Simulation summary

| formula | space group | case | functional | remark | result | measured |
|---|---|---|---|---|---|---|
| Fe2VO3F3 | Pmn21 | - | r²SCAN | - | net moment 0.00 μB per atom | - |
| HfV2O6 | C222, no. 21 | biaxially strained by -3% in the (100) plane, cell otherwise fixed | PBE | - | density of states within about 0.2 eV of the Fermi level 0.240 states/eV per atom; spin polarisation near the Fermi level 94.95 %; largest spin moment on one atom 0.932 μB; energy relative to the unstrained cell 20.68 meV/atom; mean in-plane stress, positive in tension -5.212 GPa | - |
| ilmenite-type MnSnO3 | R-3 | - | AM05 | doubtful: the gap is so narrow that the bands may be crossed or inverted | calculated smallest direct gap 0.071 eV | - |
| TiTaVSi6 | P2, no. 3 | uniaxial ε_[010] = +3%, ε_⊥ = 0 | vdW-DF-cx | - | density of states within about 0.2 eV of the Fermi level 0.322 states/eV per atom | - |
| zinc-blende SiGe | F-43m, no. 216 | ε_biax = -1.6% in the (001) plane | GW (G0W0@PBE) | - | calculated smallest direct gap 2.727 eV | - |
| GdRu2Pb2 | I4/mmm, no. 139 | - | PBEsol | - | energy of formation 0.19 eV per atom | - |
| IrSb3 | Im-3 | -2.4% uniaxial strain along [111] | revTPSS | - | volume 24.7 Å³ per atom | unstrained IrSb3 (Im-3): volume = 24.73 Å³/atom (diffraction) |
| CdI2-type MgI2 | P-3m1 | +2.4% biaxial strain in the (0001) plane | CHGNet 0.3.0+D3(BJ) (machine-learned potential) | - | energy relative to the unstrained cell 3.482 meV/atom; mean in-plane stress, positive in tension 0.698 GPa | - |
| TlReS4 | I4_1/amd, no. 141 | - | PBEsol | - | mean electron mass 0.70 electron masses | - |
| InSn5 | F222 | - | PBE | - | density of states within about 0.2 eV of the Fermi level 0.510 states/eV per atom | - |
| HfNb2CN2 | Imm2, no. 44 | - | PBEsol | - | longest distance from C to its first shell of neighbours 2.208 Å | - |
| Cu2ScGaO4 | P-3m1, no. 164 | - | PBE | - | calculated smallest direct gap 1.587 eV | - |
| TlGaSeTe | C2, no. 5 | - | AM05 | doubtful: the gap is so narrow that the bands may be crossed or inverted | calculated smallest direct gap 0.486 eV | - |
| Cu2SSe | P3m1 | - | PET-OMat-S (machine-learned potential) | - | energy of formation -0.17 eV per atom | - |
| Li2CdSnS4 | Pmn2_1, no. 31 | ε_biax = +2.4% in the (001) plane | PBEsol | - | hole mass (harmonic mean over directions) 0.567 m_e; energy relative to the unstrained cell 5.630 meV/atom; mean in-plane stress, positive in tension 1.628 GPa | - |
| BaSrZr2O6 | Amm2 | - | PBE | - | volume 14.9 Å³ per atom | - |
| sulvanite copper niobium sulfide | - | - | PBEsol | - | volume 20.1 Å³ per atom | volume = 20.80 Å³/atom (294 K, diffraction) |
| Li8HfO6 | R-3 | - | HSEsol | - | calculated band gap 7.11 eV | - |
| bismuth(III) chloride | - | free-standing 2D crystal, +2.4% equibiaxial in-plane strain | PBEsol+D3 | - | calculated band gap 3.28 eV | - |
| lithium indium disulfide | Pmmm, no. 47 | - | PBE+D3(BJ) | doubtful: the gap is so narrow that the bands may be inverted | mean electron mass 0.55 electron masses | - |
| PbCuTe2 | P4/mmm, no. 123 | - | PW91 | - | calculated band gap 0.00 eV | - |
| TaGa3 | I4/mmm, no. 139 | - | PET-OMAD-S (machine-learned potential) | - | volume 15.4 Å³ per atom | volume = 16.05 Å³/atom (diffraction) |
| cubic cadmium(II) telluride | - | ε_biax = -0.75% in the (001) plane | PET-OMAD-S (machine-learned potential) | without LO-TO splitting | top optical phonon 146 cm⁻¹ | unstrained CdTe (F-43m): highest zone-centre phonon = 141 cm⁻¹ (Raman scattering) |
| Pb3HfNb2O9 | Cmmm, no. 65 | [010] axis strained uniaxially by +3% | SevenNet-0 (machine-learned potential) | - | energy relative to the unstrained cell 4.788 meV/atom; uniaxial stress, positive in tension 3.706 GPa | - |